Computed values

Measurements on Li (Im-3m) find a plasma energy of 6.4 eV (Drude fit to optical data). Measurements on Li (phase not stated) find an electron–phonon coupling constant of 0.41 (empirical, from tunnelling, Tc and specific heat).
Q: What does r²SCAN give for face-centered cubic lithium?
A: The unscreened plasma energy ħω_pl is 6.9 eV, the RMS Fermi speed is 0.90 ×10⁶ m/s, the density of states at the Fermi level for both spins is 0.47 per eV per atom, the electron-phonon coupling strength is 0.37, the transport electron-phonon coupling constant is 0.38 and the phonon energy ħω where cumulative λ<sub>tr</sub>(ω) reaches λ<sub>tr</sub>/2 is 21 meV.

Q: What does r²SCAN give for Nb2AlC MAX phase [P63/mmc]?
A: The unscreened plasma energy ħω_pl is 4.8 eV, the RMS Fermi speed is 0.57 ×10⁶ m/s, the density of states at the Fermi level for both spins is 0.39 per eV per atom, the electron-phonon coupling strength is 0.35, the transport electron-phonon coupling constant is 0.36 and the phonon energy ħω where cumulative λ<sub>tr</sub>(ω) reaches λ<sub>tr</sub>/2 is 25 meV.

Task: estimate the r²SCAN result for Sc2MgGe2 [P4/mbm].
Answer: unscreened plasma energy ħω_pl 2.8 eV, RMS Fermi speed 0.45 ×10⁶ m/s, density of states at the Fermi level for both spins 0.27 per eV per atom, electron-phonon coupling strength 0.19, transport electron-phonon coupling constant 0.21 and phonon energy ħω where cumulative λ<sub>tr</sub>(ω) reaches λ<sub>tr</sub>/2 23 meV

Q: What does r²SCAN give for Y<sub>3</sub>MgN [Pm-3m, cubic]?
A: The unscreened plasma energy ħω_pl is 1.7 eV, the RMS Fermi speed is 0.21 ×10⁶ m/s, the density of states at the Fermi level for both spins is 0.59 per eV per atom, the electron-phonon coupling strength is 0.32, the transport electron-phonon coupling constant is 0.40 and the phonon energy ħω where cumulative λ<sub>tr</sub>(ω) reaches λ<sub>tr</sub>/2 is 8.1 meV.

Q: What does r²SCAN give for SrNi<sub>2</sub>P<sub>4</sub> [Fddd, orthorhombic]?
A: The ω<sub>p</sub> (E ∥ a) is 2.8 eV, the plasma frequency along the b axis is 3.4 eV and the ħω_p,c is 2.5 eV.

Q: What does PBEsol + SOC give for iridium monoboride (IrB) [Cmcm, orthorhombic]?
A: The unscreened plasma energy ħω_pl is 3.4 eV, the RMS Fermi speed is 0.66 ×10⁶ m/s, the ħω_ln is 16 meV, the λ-weighted rms phonon frequency √⟨ω²⟩ is 34 meV, the electron-phonon coupling constant λ times mean square phonon energy is 170 meV² and the phonon energy ħω where cumulative λ(ω) reaches λ/2 is 13 meV.

Q: What does r²SCAN give for TiGe [Cmcm, orthorhombic]?
A: The ω<sub>p</sub> (E ∥ a) is 2.8 eV, the plasma frequency along the b axis is 2.7 eV and the ħω_p,c is 3.0 eV.

Q: What does r²SCAN give for BaIr<sub>2</sub>GaAs [I4mm, tetragonal]?
A: The unscreened plasma energy ħω_pl is 3.0 eV, the RMS Fermi speed is 0.60 ×10⁶ m/s, the density of states at the Fermi level for both spins is 0.20 per eV per atom, the electron-phonon coupling strength is 0.18, the transport electron-phonon coupling constant is 0.20 and the phonon energy ħω where cumulative λ<sub>tr</sub>(ω) reaches λ<sub>tr</sub>/2 is 11 meV.